Compound; Space group; Case; Functional; Remark; Result; observed
InGa₃PSb₃; Amm2, No. 38; with the lattice vectors of InGa₃PAs₃; DFT-r2SCAN; -; DOS within ~0.2 eV of E_F 0.036 states/eV per atom; -
BaSrIn2O6; Fm-3m; -; DFT-HSE06; -; computed electronic band gap 0.00 eV; -
KCaAs; P4/nmm, No. 129; -; DFT-r2SCAN; doubtful; reciprocal of the direction-averaged inverse hole effective mass 2.415 m_e; -
Ga₂Al₂BP₅; R3m, No. 160; with the lattice vectors of Ga₂Al₂BAs₅; DFT-PBEsol; -; computed minimum direct band gap 0.622 eV; -
monoclinic ZrO₂; P2₁/c, No. 14; [010] axis strained uniaxially by -3.6%; DFT-r2SCAN; -; computed electronic band gap 4.41 eV; unstrained ZrO2 (P21/c): band gap 5.5 eV
TaMoSi; Cmcm, No. 63; -; DFT-PBEsol; -; atomic volume 15.4 Å3/atom; -
Cu₃RhAl₄; Im3̄m, No. 229; -; DFT-HSE06; doubtful: the cell and its end members may not have kept one structure; enthalpy of mixing ΔH_mix from the Pm3̄m end members RhAl and CuAl -64.12 meV atom⁻¹; -
BiSbTe₃; P2/m, No. 10; under 0.5 GPa pressure; r²SCAN+D3(BJ); -; atomic volume 33.4 Å3/atom; -
InGaAlAs₃; Imm2, No. 44; -; LMBJ; -; computed minimum direct band gap 1.360 eV; -
MnCr₂S₄; P1̄, No. 2; with the lattice vectors of MnCr₂Se₄; DFT-HSE06; doubtful; highest spin magnetic moment among all atomic sites 4.642 μB; unstrained MnCr2S4 (Fd-3m): ordered moment 4.7 μB (powder, for Mn, 4.2 K, neutron diffraction)
TiPd5P; P4/mmm; -; vdW-DF-C09; -; atomic volume 14.7 Å3/atom; -
In₄LaY; F4̄3m, No. 216; -; PET-MAD-S 1.6 (machine-learned potential); -; lowest zone-center optical phonon frequency (negative if imaginary) 52.02 1/cm; -
Sc₂S₃; C2/m, No. 12; -; M08-HX; -; computed electronic band gap 4.32 eV; Sc2S3 (Fddd): band gap 2.8 eV
ScNi₅; F4̄3m, No. 216; -; DFT-PBEsol; without LO-TO splitting; maximum zone-center phonon frequency (no LO-TO splitting) 413 1/cm; -
MgCdSnS₃; P3m1, No. 156; -; DFT-PBEsol; -; formation energy from the elements -0.80 eV per atom; -
Zn3Si2GeP6; C2; -; vdW-DF3-opt2; -; formation energy from the elements -0.25 eV per atom; -